DFT results

At the a Pourbaix diagram (r²SCAN, with tabulated energies of ions and oxides) level, Pb2(BO3)I [P321, No. 150] shows a maximum fraction of atoms other than O and H dissolved or released as gas at pH 5 to 9 and 0.6 to 1 V of 100 %, a V(O-containing solid products)/V(parent) at the parent's least stable point for pH = 5 to 9 and E = 0.6 to 1 V of 0.0, a maximum Pourbaix decomposition energy over pH 5 to 9 and 0.6 to 1 V of 0.11 eV/atom and a maximum log₁₀ solubility (mol/kg) for pH 5–9 and potentials from 0.6 to 1 V of -0.20.
According to a Pourbaix diagram (r²SCAN, with tabulated energies of ions and oxides), Pb2TiMoO7 (lead titanium molybdenum oxide) [Ima2, No. 46] has a maximum fraction of atoms other than O and H dissolved or released as gas at pH 5 to 9 and 0.6 to 1 V of 25 %, a V(O-containing solid products)/V(parent) at the parent's least stable point for pH = 5 to 9 and E = 0.6 to 1 V of 0.8 and a maximum Pourbaix decomposition energy over pH 5 to 9 and 0.6 to 1 V of 0.15 eV/atom.
According to a Pourbaix diagram (r²SCAN, with tabulated energies of ions and oxides), gamma-Pb3V2O8 has a maximum fraction of atoms other than O and H dissolved or released as gas at pH 5 to 9 and 0.6 to 1 V of 20 %, a V(O-containing solid products)/V(parent) at the parent's least stable point for pH = 5 to 9 and E = 0.6 to 1 V of 0.9, a maximum Pourbaix decomposition energy over pH 5 to 9 and 0.6 to 1 V of 0.03 eV/atom and a maximum log₁₀ solubility (mol/kg) for pH 5–9 and potentials from 0.6 to 1 V of -4.2.